| compound | space group | system | theory | remark | result | observed |
|---|---|---|---|---|---|---|
| orthorhombic Ga7Cu5Sc | #44 | - | r2SCAN | - | density 7.58 g cm⁻³; energy relative to competing phases 31 meV/atom; cohesive energy 3.56 eV/atom; D(EF) 0.24 per eV per atom | - |
| Dy2FeCo2 | Immm | - | r2SCAN | - | formation energy -0.12 eV/atom | - |
| cubic perovskite calcium zirconate | - | (100) surface | r2SCAN | perhaps lowered by a distortion | surface energy σ 1.06 J m-2 | - |
| Ca2Co2Br | P63/mmc | - | r2SCAN | - | mean atomic volume 22.2 Å3/atom | - |
| orthorhombic FeYB2 | #62 | (112) surface | r2SCAN | - | work function φ 3.49 eV | - |
| rhombohedral BiLuO2 | #166 | - | r2SCAN | - | minimum site-exchange energy of two unlike atoms 3.16 eV | - |
| orthorhombic Cu3BaO4 | #65 | - | r2SCAN+U | - | computed lowest direct bandgap 1.47 eV | - |
| orthorhombic Pt2MgLi3 | #69 | - | r2SCAN+rVV10 | with most of the surface rearranged | elongation ratio of the Wulff shape 1.08; flatness of the equilibrium crystal habit 1.019; proportion of the equilibrium particle surface occupied by the dominant facet type 19 %; surface energy weighted by Wulff facet area fractions 1.06 J m-2; energy of formation for a particle 5 nanometres in size -0.436 eV/atom; particle sphericity from the Wulff construction 0.97 | - |
| trigonal Bi4Sb2Te3 | #164 | - | rev-vdW-DF2 | - | mean atomic volume 33.6 Å3/atom | - |
| rhombohedral TiPrN2 | #166 | (10-14) surface | r2SCAN | on (10−14), N next to Pr, H to N | r2SCAN final-state (FS) energy of NH3 split into neighbouring adsorbates -1.71 eV | - |
| monoclinic Nb8Sn7ZnO28 | #5 | - | r2SCANh | - | computed band gap Eg 2.91 eV | - |
| wurtzite InP | P63mc | - | HSE06 | - | computed band gap Eg 1.48 eV | InP (P63mc): band gap = 1.42 eV (nanostructure, 300 K, photoluminescence) |
| orthorhombic Zr3SiO | #63 | - | r2SCAN+rVV10 | - | mean atomic volume 16.4 Å3/atom | - |
| rhombohedral Bi2Te3 | R-3m | - | r2SCAN+rVV10 | - | formation energy -0.27 eV/atom | formation enthalpy = -78.7 kJ/mol, or -0.163 eV/atom (hexagonal, 298 K) |
| orthorhombic OsZrH3 | #63 | - | r2SCAN+rVV10 | - | computed band gap Eg 0.00 eV | - |
| Nb14S5 | Pnma | temperature: 1600 | PET-MAD, by classical dynamics at 300 K | - | linear thermal expansivity at room temperature by molecular dynamics using a universal machine-learned force field 9.7 ppm/°C | - |